Computed values

r2SCAN meta-GGA run on ScZrCuGa (space group F-43m) finished: V/N = 18.0 A^3/atom
r2SCAN meta-GGA run on Pb8CdB6O18 (space group R-3) finished: V/N = 15.4 A^3/atom
r2SCAN meta-GGA run on PdMg4Sr (space group Pmma) finished: V/N = 25.0 A^3/atom
r2SCAN meta-GGA run on Cu2NiZr3 (space group Cmmm) finished: V/N = 17.0 A^3/atom
r²SCAN+rVV10 run on C9H11BrN2O3 (space group P-1) finished: V/N = 9.6 A^3/atom
r2SCAN meta-GGA run on Ni2Zr2Hf (space group P4/mbm) finished: V/N = 17.5 A^3/atom
r2SCAN meta-GGA run on Y2TmNa3S6 (space group C2/m) finished: V/N = 22.4 A^3/atom
r2SCAN meta-GGA run on Pd15NiFe4 (space group P4/mmm) finished: V/N = 14.3 A^3/atom
r2SCAN meta-GGA run on high-pressure UO3 finished: V/N = 13.5 A^3/atom; vs experiment: UO3 (Pm-3m): volume = 17.82 Å³/atom (diffraction)
r²SCAN+rVV10 run on HgAsP (space group C2) finished: V/N = 22.5 A^3/atom
r2SCAN meta-GGA run on Au8Ag3Sr (space group R3m) finished: V/N = 19.9 A^3/atom
r2SCAN meta-GGA run on Ga4Ir3Ni (space group I4/mmm) finished: V/N = 13.6 A^3/atom
r²SCAN+rVV10 run on YLaH2I4 (space group P-6m2) finished: V/N = 28.2 A^3/atom
r2SCAN meta-GGA run on BiAg2O3 (space group Pnna) finished: V/N = 15.3 A^3/atom; vs experiment: volume = 15.03 Å³/atom (diffraction)
r²SCAN+U run on SrCrO5As (space group C2/c) finished: V/N = 12.6 A^3/atom
r²SCAN+U run on NpIn2Br6 (space group P2_1/c) finished: V/N = 36.7 A^3/atom